Simulation summary

[r2SCAN meta-GGA] SrF2, (111) film, about 10 Å thick: ionization energy = 8.07 eV
[GGA-PBEsol] cadmoselite (CdSe), (10-10) surface, 3.7 Å film: surface formation energy = 0.27 J/m^2
[PET-MAD-S 1.6 (machine-learned potential)] perovskite LaO3Rh: atomic volume = 12.5 Å3/atom; vs expt.: volume = 12.43 Å³/atom (294 K, diffraction)
[GGA-PBEsol] MgAu2PbSn2 (R3m), (11-20) surface, 4.6 Å film (remark: doubtful): electronic DOS in a window of about ±0.2 eV centered on the Fermi energy = 0.458 states/eV per atom
[r2SCAN meta-GGA] (010)-oriented GeMoSi5W2 surface (#8), 6.8 Å film: surface formation energy = 2.28 J/m^2
[GGA-PBEsol] (11-20)-oriented AlAuNi2Sb2 surface (#160), 6.2 Å film: surface formation energy = 1.07 J/m^2
[DFT-LDA] C2MoNb (#164): electronic DOS in a window of about ±0.4 eV centered on the Fermi energy = 0.617 states/eV per atom
[GGA-PBEsol] (11-20)-oriented AlInN2 surface (#156), 8.3 Å film: surface formation energy = 1.53 J/m^2
[GGA-PBEsol] Ba2SrSi6 (C2/m), (010) surface, 6.0 Å film: electronic DOS in a window of about ±0.2 eV centered on the Fermi energy = 0.559 states/eV per atom
[DFT-LDA] GeMg2O6Si (#146), Vac(Ge)^× center, 40-atom cell: total spin moment per cell = 4 Bohr magnetons, highest spin moment of any atom = 0.551 Bohr magnetons
[r2SCAN meta-GGA] AlGaSb2 (#8) (remark: doubtful: it includes the strain energy of another functional's geometry): E_form = 0.09 eV per atom
[GGA-PBEsol] (100)-oriented O2Zr surface (#29), 10.5 Å film (remark: doubtful: the cells may differ in a second way, such as a distortion that only some of them made, so their differences needn't come from the stated change): ionization energy = 7.33 eV
[SCAN] CSi5 (P-6m2), Sb substituting for Si (site 5 of 5), 1 in 30: electronic DOS in a window of about ±0.4 eV centered on the Fermi energy = 0.146 states/eV per atom
[r2SCAN meta-GGA] (100)-oriented CrNbO4 surface (#119), 3.9 Å film: surface formation energy = 0.76 J/m^2
[r2SCAN meta-GGA] Hf3InN4 (#221), Vac(N)^× center (next to 6 Hf), 32-atom cell: electronic DOS in a window of about ±0.4 eV centered on the Fermi energy = 0.233 states/eV per atom
[r2SCAN meta-GGA] (110)-oriented NaCl-type BrRb surface, 9.7 Å film: electron affinity = 1.22 eV
[MACE-MPA-0 (machine-learned potential)] IrLaSi3 (#107): E_form = -0.87 eV per atom
[DFT-LDA] As4S3Se3 (#8), free-standing 2D crystal, 2 layers: hole effective mass m_h* harmonically averaged over directions = 0.390 m_e
[GGA-PBE] Na2O3Pt (#70), Al(Pt) center, 1 in 4: unit cell dimension a = 6.452 angstrom, b lattice parameter = 9.006 angstrom, length of lattice vector c = 18.73 angstrom, mean distance between the dopant and its 6 nearest neighbours = 1.982 angstrom, ΔV/V (per-atom volumes) = -2.450 %
[DFT-LDA] FeNiS4 (#10): minimum nearest-neighbour distance = 2.112 angstrom
[vdW-DF-C09] LaO8Ta2Y (#3), Cl(O) center (site 1 of 4), 12.5% Cl: total spin moment per cell = 1 Bohr magnetons, highest spin moment of any atom = 0.596 Bohr magnetons
[r2SCAN meta-GGA] (001)-oriented Ag2Al2Cu surface (#71), 20.4 Å film (remark: doubtful): electronic DOS in a window of about ±0.2 eV centered on the Fermi energy = 0.387 states/eV per atom
[PET-OMat-S (machine-learned potential)] H-phase AlCTi2, Vac(Ti)^× center, 32-atom cell, from the pure elements: energy of formation = 5.10 eV
[rev-vdW-DF2] SSe2Ta2Te (#156): electronic DOS in a window of about ±0.4 eV centered on the Fermi energy = 0.551 states/eV per atom, mixing enthalpy with respect to P3m1 Ta2Se3S and P3m1 Ta2Te3S = 12.75 meV atom⁻¹
[DFT-LDA] In2AlP2As (P3m1), (11-20) surface, 8.2 Å film: ionization energy = 5.45 eV
[r2SCAN+D3(BJ)] MoS2Se2W (#8), free-standing 2D crystal, 1 layer: hole effective mass m_h* harmonically averaged over directions = 0.491 m_e
[GGA-PBE] (010)-oriented NNi3Ru surface (#12), 11.8 Å film: E_vac − E_F = 4.88 eV
[GGA-PBEsol] (11-20)-oriented GaIn2N4Sc surface (#166), 4.8 Å film: E_vac − E_F = 4.28 eV
[rSCAN] (0001)-oriented CrSi2 surface (#181), 8.4 Å film (remark: doubtful: it includes the strain energy of another functional's geometry): surface formation energy = 1.96 J/m^2
[DFT-LDA] (11-20)-oriented Pb2SSe surface (#166), 4.3 Å film (remark: doubtful: it includes the strain energy of another functional's geometry): surface formation energy = 0.41 J/m^2
[rSCAN] Co3Fe3Ge3LiSi (#160): magnetic moment = 0.72 μ_B/atom
[LAK] BaSn3 (#194), Vac(Sn)^× center, 24-atom cell, Sn-rich (remark: doubtful: it includes the strain energy of another functional's geometry): energy of formation = -0.27 eV